[PBEsol] BePbCTe (I212121): cell volume per atom = 22.8 Å³ per atom
[LDA] hexagonal Pd-Bi compound PdBi (P6₃/mmc): cell volume per atom = 21.6 Å³ per atom [lab value: volume = 22.04 Å³/atom (diffraction)]
[rev-vdW-DF2] rhombohedral NaInBr₄ (sodium indium bromide) (R3̄m): cell volume per atom = 29.7 Å³ per atom [lab value: NaInBr4 (P212121): volume = 32.80 Å³/atom (diffraction)]
[r2SCAN] monoclinic LuScTi₂O₇ (lutetium scandium titanium oxide) (C2/m): cell volume per atom = 13.7 Å³ per atom
[MACE-MPA-0 (machine-learned potential)] orthorhombic CuInSSe (Pmm2), uniaxially strained by -0.75% along [100]: cell volume per atom = 23.5 Å³ per atom
[optB88-vdW] HfSSe (P3m1): cell volume per atom = 24.0 Å³ per atom
[rev-vdW-DF2] trigonal GeSiCSn (P3m1), pressure: 3 GPa: cell volume per atom = 17.7 Å³ per atom
[WC] cubic AlIn₃Sb₄ (aluminum indium antimonide) (P4̄3m): cell volume per atom = 33.6 Å³ per atom